First-principles data

Calculations on Ba3O13V4 in C2/c, no. 15 with r2SCAN (remark: of the electrons alone, at long wavelengths) yield a refractive index of 1.82 and a birefringence of 0.0542.
In experiments on ZrS2 (P-3m1), the refractive index is 3.14 (in the basal plane). Calculations on 1T-zirconium(IV) sulfide in P-3m1, no. 164 (on the r2SCAN+rVV10 structure) with PBEsol (remark: on the structure from r²SCAN+rVV10, of the electrons alone, at long wavelengths) yield a refractive index of 3.11 and a birefringence of 1.01.
Experimentally, CeO2 (Fm-3m) has a refractive index of 2.2 (fluorite, infrared). With LDA, we obtain for cubic cerium(IV) oxide (remark: of the electrons alone, at long wavelengths) a refractive index of 2.78 and a birefringence of 0.000.
Calculations on alpha′-NaO5V2 (on the r2SCAN+D3 structure) with PBEsol+U (remark: on the structure from r²SCAN+D3, of the electrons alone, at long wavelengths) yield a refractive index of 2.92 and a birefringence of 2.15.
Calculations on Zn2Te3O8 in C2/c (on the r2SCAN+rVV10 structure) with r2SCAN (remark: of the electrons alone, at long wavelengths) yield a refractive index of 2.04 and a birefringence of 0.247.
With r2SCAN0, we obtain for MgGa2S4 in C2/c (remark: of the electrons alone, at long wavelengths) a refractive index of 2.19 and a birefringence of 0.0715.
Calculations on trinickel diborate (Ni3(BO3)2) in Pnnm, no. 58 (on the r2SCAN+U structure) with PBEsol (remark: on the structure from r²SCAN+U, of the electrons alone, at long wavelengths) yield a refractive index of 2.70 and a birefringence of 0.189.
Experimentally, AlN (P63mc) has a refractive index of 2.2. With r2SCAN with independent particles and r2SCAN's gap, at long wavelengths, we obtain for wurtzite AlN in P63mc (on the r2SCAN structure) a refractive index of 2.05 and a birefringence of 0.0404.
Calculations on BaGa2Ge2O8 in P21/c, no. 14 with B3LYP (remark: of the electrons alone, at long wavelengths) yield a refractive index of 1.66 and a birefringence of 0.0225.
Experimentally, Na2MoO4 (Fd-3m) has a refractive index of 1.714 (powder, at 589 nm, grain immersion). With r2SCAN, we obtain for Na2MoO4 in Fd-3m (remark: of the electrons alone, at long wavelengths) a refractive index of 1.68 and a birefringence of 0.000.
Experimentally, Be2(BO3)(OH) (Pbca) has a refractive index of 1.59 (hambergite, at 589 nm, mean refractive index) and a size of the birefringence of 0.072 (hambergite, single crystal, at 589 nm, natural mineral). Calculations on Be2(BO3)(OH) in Pbca (on the r2SCAN+rVV10 structure) with r2SCAN (remark: of the electrons alone, at long wavelengths) yield a refractive index of 1.60 and a birefringence of 0.0746.
Measurements on ZnS (F-43m) find a refractive index of 2.37 (at 589 nm). Measurements on ZnS (wurtzite, P63mc) find a size of the birefringence of 0.02. Calculations on zinc blende ZnS with HSE06 (remark: of the electrons alone, at long wavelengths) yield a refractive index of 2.27 and a birefringence of 0.000.
With r2SCAN0, we obtain for bismuth zinc oxyborate (Bi2ZnB2O7) in Pba2, no. 32 (remark: of the electrons alone, at long wavelengths) a refractive index of 1.97 and a birefringence of 0.0615.
In experiments on Pb5(PO4)3Cl (P63/m), the refractive index is 2.058 (pyromorphite, at 589 nm) and the size of the birefringence is 0.011 (pyromorphite, at 589 nm). Calculations on Pb5(PO4)3Cl in P63/m with B3LYP (remark: of the electrons alone, at long wavelengths) yield a refractive index of 1.94 and a birefringence of 0.00504.
In the lab, RbCl (Fm-3m) shows a refractive index of 1.49 (rocksalt, single crystal). Calculations on rock salt rubidium chloride in Fm-3m, no. 225 (on the r2SCAN+rVV10 structure) with r2SCAN+rVV10 with independent particles and G0W0's gap, at long wavelengths yield a refractive index of 1.48 and a birefringence of 0.000.
With BLYP, we obtain for TbFeO3 in Pnma (remark: of the electrons alone, at long wavelengths) a refractive index of 3.42 and a birefringence of 0.195.